Computed values

[DFT (PBEsol)] ordered AlAs₀.₅Sb₀.₅ (P4̄m2): elastic stiffness constant C13 = 46.19 GPa, elastic stiffness constant C33 = 92.39 GPa, elastic stiffness constant C44 = 42.68 GPa
[DFT (PBE)] Ga₃Ge (Pm3̄m) (remark: doubtful): mean density of states in a window of roughly ±0.2 eV centred on E_F = 0.351 states/eV per atom, mean magnitude of the group velocity on the Fermi surface = 11.60 10⁵ m/s
[PET-OMAD-S+D3(BJ) (machine-learned potential)] BiI3 (P-3), +1.2% biaxial strain in the (0001) plane: average volume per atom = 41 Å3/atom; vs lab value: unstrained BiI3 (P-3): volume = 41.94 Å³/atom (diffraction)
[DFT (PBE)] GeHf₅N₈ (I4̄), biaxially strained by -2.25% in the (001) plane: strain energy = 5.161 meV per atom, direction-averaged in-plane stress σ_ip (positive for tension) = -1.985 GPa
[MACE-MPA-0 (machine-learned potential)] FeNiB (Fmmm), biaxially strained by -0.5% in the (100) plane: strain energy = 0.654 meV per atom, direction-averaged in-plane stress σ_ip (positive for tension) = -2.373 GPa
[r2SCAN meta-GGA] HfZrSi2O8 (I-4m2): effective mass of electrons = 2.07 mₑ
[DFT-LDA] CaCdHg6S8 (P-42m): lowest zone-centre optic mode frequency (negative when imaginary) = 20.00 cm-1
[DFT (PBE)] Tm2Co14Al3 (R-3m): E_f = -0.2 eV atom⁻¹
[revTPSS] La2ScAlO6 (R-3): calculated electronic band gap = 4.6 eV
[DFT (PBEsol)] V₂O₅ (I4/mmm): theoretical density = 2.836 g/cc, average nearest-neighbour interatomic distance = 1.776 Å, unit cell dimension a = 4.934 Å, lattice parameter c = 8.749 Å, average of the 5 shortest interatomic distances from the V site = 1.789 Å; vs lab value: V2O5 (orthorhombic, Pmmn): density = 3.36 g/cm³
[SevenNet-l3i5 (machine-learned potential)] L21 Ni₂CuSn: E_f = -0.2 eV atom⁻¹
[MACE-MPA-0 (machine-learned potential)] BaBe3O4 (P-62c) (remark: without LO-TO splitting): highest phonon wavenumber at q = 0 (without LO–TO splitting) = 875 cm-1
[r2SCAN+rVV10] ordered Ni₂Ge₀.₅Sn₀.₅ (P6̄m2): mean density of states in a window of roughly ±0.2 eV centred on E_F = 0.594 states/eV per atom
[optB88-vdW] CuIn (R3̄m) (remark: doubtful: it includes the strain energy of another functional's geometry): energy relative to the Imma phase = 54.78 meV per atom
[LDA (VWN)] ordered Si₀.₃₇₅Ge₀.₆₂₅ (P4̄3m): calculated electronic band gap = 0.2 eV
[HSE06 hybrid DFT] MnNb2O6 (P42/mnm): magnetic moment = 0.6 μB/atom
[r2SCAN meta-GGA] corundum-type Mg4Ta2O9 (P-3c1), -1.5% biaxial strain in the (11-20) plane: unit cell dimension a = 5.107 Å, lattice parameter c = 13.82 Å, theoretical density = 6.337 g/cc, average nearest-neighbour interatomic distance = 1.954 Å, minimum first-shell coordination distance d_min of Ta = 1.897 Å, distance from tantalum to the furthest atom in its first coordination sphere = 2.116 Å; vs lab value: unstrained Mg4Ta2O9 (P-3c1): a = 5.165, c = 14.046 Å (diffraction)
[DFT (PBEsol)] TiTa2NbC4 (P2/m), +1.5% biaxial strain in the (001) plane, other dimensions held: calculated electronic band gap = 0.0 eV
[GW (G0W0@PBE)] HfZrSe4 (P-4m2): calculated smallest valence-to-conduction band gap at the same k-point = 0.837 eV
[DFT (PBE)] n = 2 Ruddlesden–Popper Sr₃Ti₂O₇, biaxially strained by +1% in the (001) plane: effective mass of electrons = 0.64 mₑ
[DFT (PBEsol)] HfSiC₂ (P6₃mc), at p = 10 GPa: average volume per atom = 12 Å3/atom
[r2SCAN meta-GGA] Sr₂AlNbO₆ (P4/mmm), biaxially strained by -2% in the (100) plane: strain energy = 12.02 meV per atom, direction-averaged in-plane stress σ_ip (positive for tension) = -8.360 GPa
[LAK] In2GaAs3 (Cm): calculated electronic band gap = 0.7 eV
[DFT (PBE)] Mn (Fmmm), at p = 20 GPa: unit cell dimension a = 2.709 Å, lattice constant b = 3.862 Å, lattice parameter c = 3.933 Å, theoretical density = 8.867 g/cc, average nearest-neighbour interatomic distance = 2.359 Å, minimum first-shell coordination distance d_min of Mn = 2.359 Å; vs lab value: Mn (bcc) at ambient pressure: density = 7.43 g/cm³ (293 K)
[DFT-LDA] AlBN₂ (P6̄m2), at p = 6 GPa: average volume per atom = 10 Å3/atom
[DFT (PBEsol)] Li₃Ni₃AgO₈ (R3̄m), biaxially strained by +2% in the (0001) plane (remark: doubtful: the average over energy may be far from the value at the Fermi level itself, and can even change the other way): mean density of states in a window of roughly ±0.4 eV centred on E_F = 0.515 states/eV per atom
[DFT (PBEsol)] Ga3As2Sb (P3m1), on the lattice of In3As2Sb (remark: doubtful): mean density of states in a window of roughly ±0.2 eV centred on E_F = 0.070 states/eV per atom
[PBE+D3(BJ)] Hf₂ZrSe₆ (P3̄m1): calculated electronic band gap = 0.1 eV
[DFT (PBEsol)] Na3LiS4 (P-3m1) (remark: doubtful): directionally averaged hole effective mass (harmonic mean) = 1.292 mₑ
[DFT-LDA] Ag₅CuSn₂ (Pm), ε_[001] = -1.5%, uniaxial: unit cell dimension a = 5.031 Å, lattice constant b = 4.644 Å, lattice parameter c = 5.778 Å, theoretical density = 10.34 g/cc, average nearest-neighbour interatomic distance = 2.817 Å, minimum first-shell coordination distance d_min of Cu = 2.810 Å
[DFT (PBE)] Fe₂PtNi (P2/m): magnetic moment = 1.6 μB/atom
[DFT-LDA] ordered Ga₀.₅Al₀.₅N (P3m1): directionally averaged hole effective mass (harmonic mean) = 0.628 mₑ